fcc Al by vdW-DF2 -> lattice constant a 4.085 Å [expt.: a = 4.04 Å]
layered LiCoO2 (R-3m) by r2SCANh -> volume 8 Å³/atom [expt.: volume 8.04 Å³/atom (298 K, diffraction)]
Ti2GeC MAX phase (P6_3/mmc) by BLYP -> lattice constant a 3.143 Å, lattice constant c 13.095 Å [expt.: a = 3.079, c = 12.93 Å (H-phase, X-ray diffraction)]
orthorhombic OsB2 (Pmmn) by r2SCANh -> elastic constant C33 809 GPa, elastic constant C44 200 GPa, elastic constant C66 214 GPa
BaZnF4 (Cmc21) by PBE -> calculated band gap 4.6 eV
Nowotny–Juza LiZnP by r2SCAN -> volume 16 Å³/atom [expt.: volume 16.08 Å³/atom (diffraction)]
Dy2O3 (Ia-3) by PBEsol -> formation energy -3.7 eV/atom [expt.: formation enthalpy -445.2 kcal/mol (298 K)]
CuSe3Br (Pmna) by AM05 -> elastic constant C33 39.3 GPa, elastic constant C44 11.2 GPa, elastic constant C66 2.9 GPa